Calculated properties

r2SCAN+rVV10 run on Au3HfTe4 [P-43m] finished: volume = 29.2 Å³/atom
r2SCAN run on TaZn2 [P63/mmc] finished: volume = 14.5 Å³/atom
r2SCAN run on NaLi2BO3 [Pmmn] finished: volume = 10.0 Å³/atom; vs measured: NaLi2BO3 (P21/c): volume = 9.78 Å³/atom (diffraction)
r2SCAN+rVV10 run on WCd7Zn8Sn16Sb32 [P-4] finished: volume = 32.6 Å³/atom
r2SCAN run on In5As3Se3 [Cm] finished: volume = 29.3 Å³/atom
r2SCAN+U+rVV10 run on CoWTeO6 [P2_12_12] finished: volume = 12.8 Å³/atom
r2SCAN run on Y8RhPd8Bi7 [F-43m] finished: volume = 24.6 Å³/atom
r2SCAN run on MgAuSb [F-43m] finished: volume = 22.6 Å³/atom
r2SCAN+U run on NbV3O8 [Cm] finished: volume = 12.2 Å³/atom
r2SCAN run on CsBaPS4 [Pnma] finished: volume = 29.3 Å³/atom
r2SCAN+rVV10 run on ordered ZnTe0.5S0.5 [P3m1] finished: volume = 23.6 Å³/atom
r2SCAN+rVV10 run on CrCd16Sn15As24P8 [P1] finished: volume = 27.0 Å³/atom
PBEsol run on GeSi2O6 [C2/c] finished: volume = 14.3 Å³/atom
r2SCAN run on Y6Te2S3 [C2/m] finished: volume = 26.0 Å³/atom
r2SCAN+rVV10 run on Ni2BiSb [P-6m2], nonmagnetic calculation finished: volume = 17.9 Å³/atom
rev-vdW-DF2 run on BiSb2Te3 [P-3m1] finished: volume = 33.1 Å³/atom
r2SCAN run on M-yttrium orthotantalate [C2/c] finished: volume = 12.3 Å³/atom; vs measured: YTaO4 (P2/c): volume = 12.21 Å³/atom (diffraction)
r2SCAN+rVV10 run on RuMo2Te4 [P1] finished: volume = 25.3 Å³/atom
PBEsol run on Ti3Al [P63/mmc] finished: volume = 16.1 Å³/atom; vs measured: volume = 16.72 Å³/atom (300 K, diffraction)
r2SCAN+rVV10 run on BaAl2Te4 [P4/nbm] finished: volume = 35.0 Å³/atom; vs measured: volume = 34.77 Å³/atom (diffraction)
r2SCAN+rVV10 run on Ag2CdGeSe2S2 [C2] finished: volume = 24.1 Å³/atom
r2SCAN run on ErPaO4 [P4/mmm] finished: volume = 12.6 Å³/atom
r2SCAN run on Lu3TlC [Pm-3m] finished: volume = 21.4 Å³/atom
r2SCAN run on Ta2V2C3 [C2/m] finished: volume = 11.3 Å³/atom
r2SCAN+rVV10 run on sodium lutetium sulfide (NaLuS2) [R-3m] finished: volume = 21.3 Å³/atom; vs measured: volume = 21.69 Å³/atom (300 K, diffraction)
r2SCAN+rVV10 run on Mg3P2 [P-3m1] finished: volume = 19.3 Å³/atom; vs measured: Mg3P2 (Pn-3m): volume = 20.75 Å³/atom (diffraction)
r2SCAN run on HfNiBi [Pmma] finished: volume = 22.4 Å³/atom
r2SCAN run on Mn3Al2Ge [P4/mmm] finished: volume = 14.2 Å³/atom
LDA run on rock-salt tantalum(IV) carbide finished: volume = 10.8 Å³/atom; vs measured: volume = 11.04 Å³/atom (diffraction)
r2SCANh run on Sc15W16SbN48 [R3] finished: volume = 11.6 Å³/atom
r2SCAN run on RbPrTe4 [P4/nbm] finished: volume = 37.7 Å³/atom; vs measured: volume = 36.39 Å³/atom (diffraction)
HSEsol run on Mg7ZnGa16Te16Se16 [C2] finished: volume = 27.9 Å³/atom